| Crystal | Space group | Case | Functional | Remark | Result | measured |
|---|---|---|---|---|---|---|
| Zr3VN4 | Pm-3m, #221 | +1% biaxial strain in the (001) plane, other dimensions held | PBE | - | mean nearest-neighbour distance 2.260 Å; shortest V nearest-neighbour distance 2.260 Å; longest V bond length in the first coordination shell 2.283 Å | - |
| Pb2ScNbO6 (PSN) | Amm2, #38 | on the lattice of Pb2InNbO6 | PBE | - | calculated minimum direct band gap 2.843 eV | unstrained Pb2ScNbO6 (alloy, Pm-3m): band gap = 3.2 eV (optical absorption edge) |
| Co2AsI | - | ultrathin sheet, on the lattice of Fe2AsI | PBEsol | doubtful | workfunction 4.65 eV | - |
| GaAsP2 | - | sheet | WC | doubtful | IP 5.48 eV | - |
| In4TeSe2S | Fmm2, #42 | -2% biaxial strain in the (001) plane | r2SCAN | - | volume 28.4 Å³/atom | - |
| CdZn4S4Te | R3m, #160 | +2% biaxial strain in the (0001) plane | Stillinger-Weber (force field) | - | volume 23.1 Å³/atom | - |
| ordered WS1.5Se0.5 | P3m1, #156 | +1% biaxial strain in the (0001) plane | PBE+D3(BJ) | doubtful | static dielectric constant 12.3 | - |
| WS2 (tungsten(IV) sulfide) | P-3m1, #164 | at 3 GPa | PBEsol | doubtful: it includes the strain energy of another functional's geometry | relative enthalpy ΔH vs. the R3m polymorph 293.2 meV/atom | - |
| 1T-hafnium(IV) sulfide | P-3m1, #164 | -2% biaxial strain in the (0001) plane | PBE+D3(BJ) | - | calculated minimum direct band gap 1.684 eV | - |
| Heusler Cu2CoSn | - | at 4 GPa | PBEsol | - | calculated Eg 0.00 eV | - |
| Fe4CoPt5 | P4/mmm, #123 | -0.75% uniaxial strain along [100] | PBEsol | - | volume 13.3 Å³/atom | - |
| BaPbSn2O6 | P4/mmm, #123 | -0.5% uniaxial strain along [001] | r2SCAN | - | volume 13.8 Å³/atom | - |
| SiC (carborundum) | P-6m2, #187 | +2% uniaxial strain along [1-100] | GW (G0W0 from PBEsol) | - | calculated minimum direct band gap 2.575 eV | unstrained SiC (cubic, F-43m): smallest direct gap = 6.0 eV (300 K) |
| Li2TiSiO5 (lithium titanosilicate) | P4/nmm, #129 | +1.5% biaxial strain in the (001) plane, other dimensions held | PBEsol | without LO-TO splitting | highest Γ-point phonon frequency 955 cm^-1 | - |
| Sr2ZrTiO6 | P4/mbm, #127 | - | PBE+U | doubtful: it includes the strain energy of another functional's geometry | configurational energy (I4/m ordering taken as zero) 6.602 meV/atom | - |
| ordered Hf0.5Ti0.5N | Pmmn, #59 | at 3 GPa | PBE | - | calculated Eg 0.00 eV | - |
| Sr3Zr2O7 | I4/mmm, #139 | - | PBE | - | formation enthalpy -3.17 eV atom⁻¹ | - |
| ordered Ga0.5Al0.5N | P3m1, #156 | +1% biaxial strain in the (0001) plane | HSE06@PBE | - | calculated Eg 3.77 eV | - |
| Eu2STe | P4/mmm | - | PBE | doubtful | electronic density of states near the Fermi level (within about 0.2 eV) 0.672 states/eV per atom; spin polarization ratio near the Fermi energy 84.44 % | - |
| Sn4SSe2Te | Pmm2, #25 | -1% biaxial strain in the (001) plane | PBEsol | - | unit-cell parameter a 4.167 Å; length of lattice vector b 5.949 Å; length of lattice vector c 8.551 Å; D_calc 6.208 g/cm^3; mean nearest-neighbour distance 2.881 Å; shortest Sn nearest-neighbour distance 2.783 Å | - |
| TiO2 (titanium(IV) oxide) | P3121, #152 | +0.5% uniaxial strain along [0001] | rSCAN | doubtful | directionally averaged hole effective mass (harmonic mean) 1.718 m0 | unstrained TiO2 (anatase, I41/amd): hole mass = 0.8 m_e |
| PtNi2 | I4/mmm | - | PBEsol | - | net spin moment 0.55 μB/atom | - |
| Ti2NbCu3 | P3m1, #156 | at 15 GPa | PBEsol | - | electronic density of states near the Fermi level (within about 0.2 eV) 0.950 states/eV per atom | - |
| Gd2SmRh9 | R-3m, #166 | - | PBE+U | - | volume 17.8 Å³/atom | - |